C₆H₇NTe₃ (space group P2₁/m)
functional: r2SCAN+D3(BJ)
remark: doubtful: the gap is so narrow that the bands may be inverted
electron effective mass: 1.93 m₀

manganese tantalum boride (MnTa₃B₄) (space group Pmm2), at the lattice parameters of TiTa₃B₄
functional: PBEsol
magnetic moment: 0.25 μB/atom

Al₆N₅As (space group R3), (0001)-plane biaxial strain: -1%
functional: DD-RSH-CAM
calculated E_g (direct): 3.638 eV

SrCu3O4 (space group Pm-3n)
functional: SevenNet-l3i5 (machine-learned potential)
remark: without LO-TO splitting
highest phonon wavenumber at q = 0 (without LO–TO splitting): 522 cm⁻¹

intermetallic SrIr₂In₉ (space group P6/mmm), (112̄0)-plane biaxial strain: +2.4%
functional: r²SCAN
density of states N(E) averaged over approximately E_F ± 0.4 eV: 0.264 states/eV per atom
strain-induced change in total energy: 8.484 meV per atom
half-trace of the in-plane stress tensor (compression negative): 2.197 GPa

epsilon-Bi₂O₃, ε_[100] = -1%, uniaxial
functional: GW (G₀W₀@r2SCAN)
optical absorption threshold at 10 per micron: 4.065 eV
reflectance at 589 nm: 16.13 %
refractive index at 589 nm: 2.342
absorption index k at 589 nm: 0.000
refractive index at 193 nm: 2.421
absorption index k at 193 nm: 1.571
experiment: unstrained Bi2O3 (P21/c): refractive index 2.45 (at 589 nm)

CoTi2S4 (space group C2/m)
functional: r²SCAN
lattice parameter a: 12.48 Å
cell parameter along the b axis: 3.366 Å
c lattice constant: 5.835 Å
ρ: 4.316 g/cc
mean nearest-neighbour distance: 2.338 Å
conventional unit cell angle β: 117.3 deg
experiment: b = 3.404 Å (neutron powder diffraction, on the paper's own axes)

V5RuGe2 (space group P-4m2)
functional: PBEsol
volume: 12.9 Å^3/atom

wolframite-type ZnWO₄, (010)-plane biaxial strain: +2%
functional: HSE06
calculated bandgap energy: 4.50 eV

AlZn₂SbO₆ (space group R3), at the lattice parameters of ScZn₂SbO₆
functional: PBEsol
m_h* (harmonic average over directions): 2.571 m₀
Voigt–Reuss–Hill shear modulus: 69.16 GPa
Young's modulus (Voigt–Reuss–Hill average): 176.2 GPa
elastic modulus C11: 261.8 GPa
elastic modulus C12: 98.57 GPa

lanthanum zinc silicide (LaZnSi₂) (space group P2₁/m), ε = +1.5% along [100], all other strain components zero
functional: PET-OMat-S (machine-learned potential)
strain-induced change in total energy: 1.643 meV per atom
uniaxial stress (+ tensile, − compressive): 1.672 GPa

zirconium germanide (Zr₅Ge₃) (space group P6₃/mcm), +2% (0001) biaxial strain, out-of-plane dimension fixed
functional: r²SCAN
density of states N(E) averaged over approximately E_F ± 0.4 eV: 0.498 states/eV per atom
strain-induced change in total energy: 16.11 meV per atom
half-trace of the in-plane stress tensor (compression negative): 6.292 GPa

intermetallic FePt₃Ni₃ (space group R3m)
functional: BEEF-vdW
density of states N(E) averaged over approximately E_F ± 0.2 eV: 1.178 states/eV per atom
spin polarisation near the Fermi level: -58.73 %
largest local magnetic moment (spin contribution): 2.811 Bohr magnetons

magnesium cadmium zinc sulfide (MgCdZn₂S₄) (space group R3m), (0001)-plane biaxial strain: +1.5%
functional: PET-OMAD-S (machine-learned potential)
strain-induced change in total energy: 3.292 meV per atom
half-trace of the in-plane stress tensor (compression negative): 1.612 GPa

C₁₀H₆F₆N₂O₂ (space group P1̄)
functional: LDA
remark: doubtful: it includes the strain energy of another functional's geometry
formation energy: -0.81 eV per atom

strontium hafnium lead oxide (SrHfPb₂O₆) (space group F4̄3m)
functional: HSE06
calculated E_g (direct): 4.205 eV

B1 RbF, ε = +2% along [001], all other strain components zero
functional: WC
remark: doubtful
m_h* (harmonic average over directions): 2.800 m₀

L12 TiPt3 (space group Pm-3m), +1% uniaxial strain along [001], other dimensions held
functional: PET-OMAD-S (machine-learned potential)
strain-induced change in total energy: 1.669 meV per atom
uniaxial stress (+ tensile, − compressive): 3.568 GPa

intermetallic ScNiPd₃In (space group R3m)
functional: PBEsol
volume: 15.9 Å^3/atom

C₈O₄Se₂ (space group Pnnm), P = 0.5 GPa
functional: revM11
calculated bandgap energy: 7.10 eV

lanthanum tantalum oxide (LaTaO₄) (space group Pbca)
functional: B3LYP
calculated bandgap energy: 4.29 eV

Sr4In2P (space group I41/amd)
functional: BLYP
calculated bandgap energy: 0.00 eV

BaCa3Au6Cu2 (space group R3m)
functional: r2SCAN+rVV10
density of states N(E) averaged over approximately E_F ± 0.4 eV: 0.495 states/eV per atom

K₂TeCl₄Br₂ (space group I4/mmm)
functional: OFR2
m_h* (harmonic average over directions): 1.287 m₀